First-principles data

crystal, space group, system, theory, average volume per atom [Å³/atom], measured
Hg3ZnSeTe3, Pmm2, +2.4% biaxial strain in the (001) plane, GAM, 36.3, -
TiMo6, R-3m, -, PET-OMat-S (machine-learned potential), 15.8, -
MgLaAg2, Fm-3m, -, WC, 22.9, -
NbTi2InB, P4/mmm, -, hybrid DFT (HSE06), 16.2, -
Na3Au3H4F2, Cm, -, vdW-DF2, 16.5, -
CsHg4P2As, P4/mmm, -, SevenNet-0+D3(BJ) (machine-learned potential), 27.1, -
GaAl2N2P, Cm, -, DFT (r2SCAN), 13.7, -
TiPt6Pd, P4/mmm, biaxially strained by +2% in the (001) plane, MACE-MPA-0 (machine-learned potential), 15.7, -
BaCdIn3, I-4m2, uniaxial [100] strain of -1%, DFT (r2SCAN), 29.3, -
AgIn2AsS2, I-4m2, at 4 GPa, SOGGA11, 25.5, -
MoTiSe4, P-6m2, -, rVV10, 22.0, -
Cs2Li4Br5Cl, I-42m, -, DFT (r2SCAN), 29.2, -
Fr2Ga2As2O, C2/m, -, r²SCANh, 27.6, -
TaRu, P4/nmm, -, DFT (PBEsol), 15.7, TaRu (P4/mmm): volume = 15.79 Å³/atom (diffraction)
KLiCu2Br4, I222, -, HSEsol, 27.1, -
AcInF6, R-3m, pressurized to 8 GPa, DFT (PBEsol), 13.0, -
KMgCdInSe2S2, C2, -, HISS, 28.1, -
indium bismuthide (InBi), P4/nmm, -, PET-OMat-S (machine-learned potential), 31.4, volume = 29.88 Å³/atom (diffraction)
RbAuSe, Cmcm, -, LAK, 34.2, volume = 31.76 Å³/atom (diffraction)
SrCaO2, P4/mmm, pressurized to 2 GPa, DFT (r2SCAN), 15.4, -
Hg3Zn5S7Se, P3m1, -, PET-MAD-S 1.6 (machine-learned potential), 22.3, -
AlBr2I, P-1, pressurized to 2 GPa, DFT-LDA, 27.6, -
rutile niobium dioxide, P42/mnm, pressurized to 2.5 GPa, BLYP, 12.5, NbO2 (I41/a) at ambient pressure: volume = 11.71 Å³/atom (diffraction)
Pt2Cu5Ni, I4/mmm, biaxially strained by -2% in the (100) plane, HSEsol, 11.9, -
silver iodate (AgIO3), R3m, -, DFT-LDA, 15.2, AgIO3 (Pca21): volume = 15.94 Å³/atom (diffraction)
Mg3Zn2Sn, P4/mmm, -, DFT (r2SCAN), 19.4, -
HgZn4Te5, P3m1, -, DFT (PBEsol), 29.2, -
HfAgSn, P63mc, -, DFT (r2SCAN), 20.2, -
LaAg2InO4, P-3m1, -, hybrid DFT (HSE06), 17.2, -
Y2Rh2Cu, Immm, -, hybrid DFT (HSE06), 19.3, -
Ba5Bi2OTe, P4/mmm, -, hybrid DFT (HSE06), 39.4, -
Ba2ScTaO6, P4/mmm, -, DFT (r2SCAN), 14.0, -